First-principles data

GGA-PBEsol predicts that rhombohedral Al3InMg2O8 in R-3m has a long-wavelength index of refraction (isotropic average) of 1.841 and a refractive index difference ne − no of 0.074.
r²SCAN predicts that rhombohedral SnZnF6 in R-3 ((0001) plane strained biaxially by -1.5%) has an a-axis lattice constant of 5.062 Å, a lattice constant c of 14.06 Å, a density ρ of 4.758 g/cc, an average nearest-neighbor distance ⟨dNN⟩ of 1.980 Å, a shortest Zn–neighbor distance in the first coordination shell of 2.018 Å and a longest center-to-vertex distance in the Zn coordination polyhedron of 2.018 Å. In the lab, unstrained SnZnF6 (R-3) shows a = 5.216, c = 13.801 Å (diffraction).
r²SCAN predicts that ZrZnAlIn in Pmmm has an atomic volume of 18.3 Å3/atom.
RS-DDH predicts that trigonal GaBiTeO6 in P312 has a calculated band gap of 4.03 eV. In the lab, GaBiTeO6 (P312) shows a band gap of 3.49 eV (298 K, UV-vis diffuse reflectance).
LDA gives rhombohedral Ga5PAsSb3 in R3m a formation energy per atom of -0.16 eV atom⁻¹.
GFN1-xTB (tight binding) predicts that tetragonal CGe2Si5 in I-42m (applied [110]–[001] shear of +0.75%) has an E_strain of 0.225 meV/atom and a tangential stress of 0.494 GPa.
HSEsol predicts that orthorhombic NbReB2 in Amm2 has an atomic volume of 10.3 Å3/atom.
r²SCAN predicts that B4 MgS has an atomic volume of 22.6 Å3/atom. When MgS (Fm-3m) is measured, the volume is 17.61 Å³/atom (diffraction).
TM predicts that rutile MoO2 in P42/mnm has a calculated band gap of 0.00 eV.
SevenNet-0 (machine-learned potential) gives tetragonal CdRb2F2Cl2 in I4/mmm (remark: without LO-TO splitting) a highest optical phonon frequency at Γ of 293 cm-1.
SOGGA predicts that rhombohedral AgBaF6 in R-3m has a calculated band gap of 0.00 eV.
LAK predicts that tetragonal Pt2PdFe in P4/mmm (uniaxial [110] strain of -0.75%) has a D(E) averaged from about 0.2 eV below to about 0.2 eV above EF of 0.560 states/eV per atom and a largest local magnetic moment (spin contribution) of 3.569 μB.
GGA-PBEsol predicts that YAgNiB2C in I-4m2 has an elastic stiffness c33 of 314.0 GPa, an elastic stiffness c44 of 44.65 GPa, a direction-averaged Drude plasma frequency of 4.721 eV, a Drude ħω_p (ab-plane component) of 4.936 eV, an unscreened plasma frequency along c of 4.260 eV and a directionally averaged resistivity–mean free path product of 10.98 10⁻¹⁶ Ω m².
GGA-PBEsol predicts that monoclinic TlK2RbCl4 in P2/m has an isotropic shear modulus μ (Hill approximation) of 9.02 GPa, a Hill-averaged Young's modulus of 23.38 GPa, a Poisson's ratio (Hill) of 0.295, a polycrystalline P-wave velocity of 3.057 km s⁻¹ and a polycrystalline transverse sound velocity of 1.648 km s⁻¹.
r²SCAN predicts that tetragonal GaCd2CsSe4 in I-42m has a frequency of the highest optical mode at Γ in the computed cell of 247.5 cm-1.
GGA-PBEsol predicts that orthorhombic ordered ZnSe0.5Te0.5 in Pmn21 (remark: doubtful) has a low-frequency dielectric constant of 11.2.
r²SCAN predicts that tetragonal NbO in P4/nmm has an atomic volume of 11.6 Å3/atom. In experiments on NbO (Pm-3m), the volume is 12.44 Å³/atom (diffraction).
r²SCAN gives orthorhombic Ga4InSb3Te3 in Pmm2 a formation energy per atom of -0.29 eV atom⁻¹.
HSE gives GaSeS in Pmna a calculated band gap of 2.23 eV.
PET-MAD-S 1.6 (machine-learned potential) gives orthorhombic RuTi3 in Immm (+2% equibiaxial strain in (001), other strain components zero) (remark: without LO-TO splitting) a highest optical phonon frequency at Γ of 267 cm-1.
HSE predicts that tetragonal Cu2Nb in I4/mmm has an incompressibility of 148 GPa.
GGA-PBEsol gives ZrTiSi in P-62m a formation energy per atom of -0.86 eV atom⁻¹.
HSE gives rhombohedral Cd3MgS2Se2 in R3m a formation energy per atom of -0.83 eV atom⁻¹.
HSE06+D3(BJ) gives monoclinic Al2S3 in C2/m ((001) plane strained biaxially by -2%) a calculated minimum direct band gap of 3.301 eV, an E_strain of 7.398 meV/atom and a mean in-plane stress (negative in compression) of -2.826 GPa. Experimentally, unstrained Al2S3 (α, P61) has a band gap of 4.1 eV (300 K).